Calculated properties

Substitutional La on the Sr site (La_Sr) (12-fold site) in n = 2 Ruddlesden–Popper Sr3Ti2O7 (site fraction 1/6) was studied in LAK (remark: doubtful: it includes the strain energy of another functional's geometry), where its energy of substitution equals -0.59 eV.
CuGaS2 in P3m1 was studied in PBE, where its volume equals 19.4 Å³/atom. In the lab, CuGaS2 (I-42d) shows a volume of 18.75 Å³/atom (diffraction).
A neutral vacancy on the Pt sublattice (V_Pt) in LaIrSi-type BaPtAs (vs. pure elements, 24 atoms/cell) was studied in PBEsol, where its ΔE_f equals 1.44 eV.
The (110) surface of MgZnSe2 in P4/mmm, #123 (8.2 Å slab) was studied in CHGNet 0.3.0 (machine-learned potential), where its surface formation energy equals 0.16 J m-2.
Within MACE-MPA-0 (machine-learned potential), the (110) surface of zinc-blende GaSb in F-43m, #216 (10.8 Å slab) is found to have a surface formation energy of 0.44 J m-2.
The (001) surface of AuGa in Pnma, #62 (6.3 Å slab) was studied in PBEsol, where its average nearest-neighbor distance equals 2.587 angstrom, its height difference between the highest and lowest nuclei in the film equals 5.053 angstrom and its shortest interatomic distance d_min equals 2.580 angstrom.
Within PBE, the (11-20) surface of In2Al3As4Sb in R3m (4.3 Å film) is found to have a surface formation energy of 0.41 J m-2.
Neutral interstitial Zn (Zn_i) in MgCdZn2O4 in P1, #1 (supercell size: 32 atoms) was studied in PBE, where its calculated widest band gap in the vicinity of the Fermi level equals 0.705 eV and its calculated HOMO-LUMO gap equals 0.705 eV.
The (100) surface of PbBr2 in P42/mnm (10.6 Å film) was studied in PBEsol, where its electron affinity (EA) equals 4.08 eV.
The (11-20) surface of MoIr in P-6m2, #187 (4.1 Å slab) was studied in LDA, where its surface formation energy equals 3.39 J m-2.
The (11-20) surface of Al2CS in R3m, #160 (8.6 Å slab) was studied in PBE, where its surface formation energy equals 1.17 J m-2.
The (100) surface of HfNiSi2 in Pmn21, #31 (7.7 Å slab) was studied in PBE, where its average nearest-neighbor distance equals 2.432 angstrom, its height difference between the highest and lowest nuclei in the film equals 6.080 angstrom and its shortest interatomic distance d_min equals 2.307 angstrom.
Within PBEsol, zinc-blende SiGe in F-43m is found to have a volume of 21.4 Å³/atom.
Br substituting for Se (site 6 of 6) in Ga4TeSe3 in P3m1 (1 in 18) was studied in LDA, where its calculated HOMO-LUMO gap equals 0.000 eV.
The (11-20) surface of C2Si in P3m1 (8.8 Å film) was studied in HSE03 (remark: doubtful: the step to a band edge, which was taken from another method's bands, may not hold here), where its calculated band gap equals 0.32 eV.
Substitutional Sc on the Hf site (Sc_Hf) in HfSnS4 in P2/m, #10 (biaxially strained by +1.5% in (100) (hexagonal {0001}), doped at 1 in 4) was studied in PBE+D3(BJ), where its calculated HOMO-LUMO gap equals 0.000 eV.
Li4SiGeO6 in Cm, #8 was studied in rigid-ion Morse (force field), where its polycrystalline transverse sound velocity equals 3.430 km s⁻¹ and its Debye temperature from elastic constants equals 519.7 K.
Within PBEsol, Li2Ga2AlSn in Cm, #8 is found to have a crystallographic density D_x of 4.303 g/cc, an average nearest-neighbor distance of 2.655 angstrom, a lattice constant a of 15.88 angstrom, a b lattice parameter of 4.366 angstrom, a lattice parameter c of 7.548 angstrom and a conventional-cell β of 118.1 deg.
The (110) surface of 3C-GaP (5.8 Å slab) was studied in PBE, where its calculated direct gap E_g,dir equals 0.926 eV. As measured, bulk GaP (F-43m) has a smallest direct gap of 2.77 eV (298 K, spectroscopic ellipsometry).
Within PBE+D3(BJ), the (001) surface of rock-salt AgBr in Fm-3m, #225 (11.7 Å slab) is found to have an electron affinity (EA) of 4.53 eV. In experiments on AgBr (Fm-3m), the electron affinity is 3.5 eV (p-type).
Substitutional Si on the Sb site (Si_Sb) in Al2AsSb in R3m, #160 (with 6.25% silicon) was studied in PBEsol, where its lattice constant a equals 4.167 angstrom, its lattice parameter c equals 20.60 angstrom, its ⟨d_NN⟩ (dopant site, 4-fold coordination) equals 2.423 angstrom and its relative change in mean atomic volume equals -0.897 %.
A 2D slab of BiSb3Se2TeS3 was studied in PBEsol, where its average nearest-neighbor distance equals 2.723 angstrom, its vertical height h between the lowest and highest atoms equals 7.023 angstrom, its lattice constant a equals 4.002 angstrom, its b lattice parameter equals 6.931 angstrom, its mean interatomic distance between tellurium and its 3 nearest neighbouring atoms equals 2.981 angstrom and its mean interatomic distance between sulfur and its 3 nearest neighbouring atoms equals 2.680 angstrom.
Within PET-MAD-S 1.6 (machine-learned potential), Ag3Ga in R-3m, #166 is found to have a volume of 17.0 Å³/atom.
Br substituting for S in CdZnSeS in I212121 (1 in 8) was studied in PET-OMAD-S+D3(BJ) (machine-learned potential), where its energy of substitution equals 0.60 eV.